Calculated properties

DFT-PBEsol run on tetragonal Hg5Se4Te (I-4m2), -2% strain applied along the [001] axis (remark: without LO-TO splitting) finished: highest phonon wavenumber at q = 0 (without LO–TO splitting) = 166 cm^-1
BLYP run on L10 NiFe (P4/mmm) (remark: without LO-TO splitting) finished: highest phonon wavenumber at q = 0 (without LO–TO splitting) = 296 cm^-1
SevenNet-0 (machine-learned potential) run on orthorhombic AuPb2Si2 (Aea2) (remark: without LO-TO splitting) finished: highest phonon wavenumber at q = 0 (without LO–TO splitting) = 389 cm^-1
PET-MAD-S 1.6+D3(BJ) (machine-learned potential) run on tetragonal KNaSe (P4/nmm) (remark: without LO-TO splitting) finished: highest phonon wavenumber at q = 0 (without LO–TO splitting) = 203 cm^-1
DFT-PBEsol run on trigonal MgHgO2 (P3m1) (remark: without LO-TO splitting) finished: highest phonon wavenumber at q = 0 (without LO–TO splitting) = 563 cm^-1
PBE+D4 run on trigonal tellurium (remark: without LO-TO splitting) finished: highest phonon wavenumber at q = 0 (without LO–TO splitting) = 136 cm^-1 [experiment: highest zone-centre phonon 141.2 cm⁻¹ (powder, Raman)]
PET-OMat-S (machine-learned potential) run on In3P2Sb (P3m1) (remark: without LO-TO splitting) finished: highest phonon wavenumber at q = 0 (without LO–TO splitting) = 295 cm^-1 [experiment: In3P2Sb (alloy, F-43m): highest zone-centre phonon 295 cm⁻¹ (film, room-temperature Raman scattering)]
DFT-r2SCAN run on α-magnesium antimonide, biaxial ε∥ = -0.5%, (11-20) plane (remark: without LO-TO splitting) finished: highest phonon wavenumber at q = 0 (without LO–TO splitting) = 253 cm^-1
PET-OMAD-S (machine-learned potential) run on Ga2SeTe2, sheet, on the lattice of Sb2SeTe2 (remark: without LO-TO splitting) finished: highest phonon wavenumber at q = 0 (without LO–TO splitting) = 183 cm^-1
DFT-r2SCAN run on K2NaAlF6 (Fm-3m), -1% biaxial strain in the (111) plane (remark: without LO-TO splitting) finished: highest phonon wavenumber at q = 0 (without LO–TO splitting) = 599 cm^-1 [experiment: unstrained K2NaAlF6 (Fm-3m): highest zone-centre phonon 590 cm⁻¹ (infrared band)]
EAM (force field) run on Co3Fe (P-3m1) (remark: without LO-TO splitting) finished: highest phonon wavenumber at q = 0 (without LO–TO splitting) = 308 cm^-1
DFT-PBEsol run on Na5LiS6 (Amm2) (remark: without LO-TO splitting) finished: highest phonon wavenumber at q = 0 (without LO–TO splitting) = 475 cm^-1
rev-vdW-DF2 run on hexagonal ZrN (zirconium mononitride) (P63/mmc) (remark: without LO-TO splitting) finished: highest phonon wavenumber at q = 0 (without LO–TO splitting) = 631 cm^-1
SevenNet-l3i5+D3(BJ) (machine-learned potential) run on rhombohedral MgInGaO4 (R3m) (remark: without LO-TO splitting) finished: highest phonon wavenumber at q = 0 (without LO–TO splitting) = 633 cm^-1
DFT-PBEsol run on trigonal InAl3N4 (P3m1) (remark: without LO-TO splitting) finished: highest phonon wavenumber at q = 0 (without LO–TO splitting) = 807 cm^-1
SevenNet-0 (machine-learned potential) run on orthorhombic CaMgAsI (Pmm2) (remark: without LO-TO splitting) finished: highest phonon wavenumber at q = 0 (without LO–TO splitting) = 274 cm^-1
DFT (LDA) run on wurtzite aluminum arsenide (P63mc), -0.75% strain applied along the [1-100] axis (remark: without LO-TO splitting) finished: highest phonon wavenumber at q = 0 (without LO–TO splitting) = 365 cm^-1 [experiment: unstrained AlAs (zinc blende, F-43m): highest zone-centre phonon 363 cm⁻¹ (Raman)]
DFT-PBE run on trigonal YSc2N3 (P-3m1) (remark: without LO-TO splitting) finished: highest phonon wavenumber at q = 0 (without LO–TO splitting) = 600 cm^-1
PET-MAD-S 1.6 (machine-learned potential) run on monoclinic La5N4Sb (C2/m) (remark: without LO-TO splitting) finished: highest phonon wavenumber at q = 0 (without LO–TO splitting) = 464 cm^-1
DFT-PBE run on tetragonal Co2GaAl (P4/mmm), biaxial ε∥ = -0.8%, (100) plane (remark: without LO-TO splitting) finished: highest phonon wavenumber at q = 0 (without LO–TO splitting) = 356 cm^-1
PET-OMat-S (machine-learned potential) run on RuPtAgAl (F-43m) (remark: without LO-TO splitting) finished: highest phonon wavenumber at q = 0 (without LO–TO splitting) = 240 cm^-1
DFT-PBEsol run on cubic perovskite lead metastannate (Pm-3m), 9 GPa (remark: without LO-TO splitting) finished: highest phonon wavenumber at q = 0 (without LO–TO splitting) = 751 cm^-1
DFT-PBE run on ScIn3N4 (Pm-3m), -2.4% uniaxial strain along [111] (remark: without LO-TO splitting) finished: highest phonon wavenumber at q = 0 (without LO–TO splitting) = 485 cm^-1
PBEsol+D3(BJ) run on 2H-gallium antimonide (remark: without LO-TO splitting) finished: highest phonon wavenumber at q = 0 (without LO–TO splitting) = 236 cm^-1 [experiment: GaSb (zinc blende, F-43m): highest zone-centre phonon 225.6 cm⁻¹ (Raman scattering)]
PBE+D3(BJ) run on trigonal ScInCS (P3m1) (remark: without LO-TO splitting) finished: highest phonon wavenumber at q = 0 (without LO–TO splitting) = 616 cm^-1
DFT-PBEsol run on B1 yttrium arsenide (remark: without LO-TO splitting) finished: highest phonon wavenumber at q = 0 (without LO–TO splitting) = 189 cm^-1
PBE+D3(BJ) run on HfSSe (P3m1), +4.5% uniaxial strain along [0001] (remark: without LO-TO splitting) finished: highest phonon wavenumber at q = 0 (without LO–TO splitting) = 303 cm^-1
DFT-PBEsol run on cubic PtInAl (F-43m), biaxial ε∥ = +3.6%, (001) plane (remark: without LO-TO splitting) finished: highest phonon wavenumber at q = 0 (without LO–TO splitting) = 245 cm^-1
SevenNet-0 (machine-learned potential) run on monoclinic LiAgCuS2 (C2/m) (remark: without LO-TO splitting) finished: highest phonon wavenumber at q = 0 (without LO–TO splitting) = 463 cm^-1
DFT (LDA) run on BiSbSe3, 2D sheet, in-plane strain: -2%, biaxial (remark: without LO-TO splitting) finished: highest phonon wavenumber at q = 0 (without LO–TO splitting) = 217 cm^-1
GFN1-xTB (tight binding) run on trigonal Ga2Al4NP5 (P3m1) (remark: without LO-TO splitting) finished: highest phonon wavenumber at q = 0 (without LO–TO splitting) = 526 cm^-1
DFT-PBEsol run on stishovite (silicon dioxide), uniaxial ε_[110] = +4.5%, ε⊥ = 0 (remark: without LO-TO splitting) finished: highest phonon wavenumber at q = 0 (without LO–TO splitting) = 890 cm^-1 [experiment: unstrained SiO2 (P42/mnm): highest zone-centre phonon 966.2 cm⁻¹ (Raman)]